{"formula": "C54 TiSi2", "sg": "Fddd, No. 70", "case": "under biaxial strain of -1% in the (010) plane", "xc": "r2SCAN meta-GGA", "DOS near EF (about ±0.2 eV) [states/eV per atom]": 0.337, "unscreened plasma energy averaged over polarisation directions [eV]": 5.348, "directionally averaged resistivity–mean free path product [10⁻¹⁶ Ω m²]": 12.15, "strain energy Es [meV/atom]": 4.030, "average of the two in-plane principal stresses (tension taken as positive) [GPa]": -4.864, "experimental value": "unstrained TiSi2 (Fddd): plasma energy = 4.2 eV (Drude fit to optical constants)"}
{"formula": "Mg3Y2Hf", "sg": "P4/mmm, No. 123", "xc": "mBEEF", "DOS near EF (about ±0.2 eV) [states/eV per atom]": 0.856}
{"formula": "Ta2CdCl6", "sg": "C2/m, No. 12", "case": "using the V2CdCl6 cell parameters", "xc": "rVV10", "DOS near EF (about ±0.2 eV) [states/eV per atom]": 0.346}
{"formula": "NiAs-type TiSe", "sg": "P63/mmc", "case": "-1% biaxial strain in the (11-20) plane", "xc": "HISS", "DOS near EF (about ±0.2 eV) [states/eV per atom]": 0.265, "mean magnitude of the group velocity on the Fermi surface [10⁵ m/s]": 3.358, "average of the two in-plane principal stresses (tension taken as positive) [GPa]": -1.052}
{"formula": "AlB4As5", "sg": "R3m, No. 160", "xc": "GFN1-xTB (tight binding)", "DOS near EF (about ±0.2 eV) [states/eV per atom]": 0.058}
{"formula": "Sc3Si", "sg": "Pm-3m, No. 221", "xc": "DFT-LDA", "DOS near EF (about ±0.2 eV) [states/eV per atom]": 1.427, "mean magnitude of the group velocity on the Fermi surface [10⁵ m/s]": 2.382}
{"formula": "L12 PdCu3", "sg": "Pm-3m, No. 221", "case": "at 1.5 GPa", "xc": "r2SCAN meta-GGA", "DOS near EF (about ±0.2 eV) [states/eV per atom]": 0.363, "mean magnitude of the group velocity on the Fermi surface [10⁵ m/s]": 7.336}
{"formula": "Sn5Si2C", "sg": "P3m1, No. 156", "case": "at 4 GPa", "xc": "HSE06 hybrid DFT", "DOS near EF (about ±0.2 eV) [states/eV per atom]": 0.141}
{"formula": "LaCuO3", "sg": "R-3c, No. 167", "xc": "MS-PBEl", "DOS near EF (about ±0.2 eV) [states/eV per atom]": 0.245}
{"formula": "HfZrSe2Te2", "sg": "P-3m1", "case": "+0.5% biaxial strain in the (0001) plane", "xc": "r2SCAN+D3(BJ)", "DOS near EF (about ±0.2 eV) [states/eV per atom]": 0.196, "strain energy Es [meV/atom]": 0.555, "average of the two in-plane principal stresses (tension taken as positive) [GPa]": 0.546}
{"formula": "AlB2", "sg": "P6/mmm, No. 191", "case": "ε_[11-20] = +2.4%, uniaxial", "xc": "HSE06 hybrid DFT", "DOS near EF (about ±0.2 eV) [states/eV per atom]": 0.107, "strain energy Es [meV/atom]": 8.008, "uniaxial stress (+ tensile, − compressive) [GPa]": 12.53}
{"formula": "C3Si2", "sg": "I41/amd", "xc": "r2SCAN meta-GGA", "DOS near EF (about ±0.2 eV) [states/eV per atom]": 0.124}
{"formula": "NiS2", "sg": "Pnnm, No. 58", "xc": "r2SCAN meta-GGA", "DOS near EF (about ±0.2 eV) [states/eV per atom]": 0.751}
{"formula": "Ta2NbB6", "sg": "P6/mmm, No. 191", "xc": "WC", "DOS near EF (about ±0.2 eV) [states/eV per atom]": 0.320}
{"formula": "Ba2LiCu", "sg": "P4/mmm, No. 123", "xc": "r2SCAN+D3(BJ)", "DOS near EF (about ±0.2 eV) [states/eV per atom]": 0.924}
{"formula": "Si3C", "sg": "Imm2, No. 44", "case": "(001) plane strained biaxially by -4.5%, remaining dimensions unchanged", "xc": "DFT (PBEsol)", "DOS near EF (about ±0.2 eV) [states/eV per atom]": 0.260, "strain energy Es [meV/atom]": 48.02, "average of the two in-plane principal stresses (tension taken as positive) [GPa]": -12.42}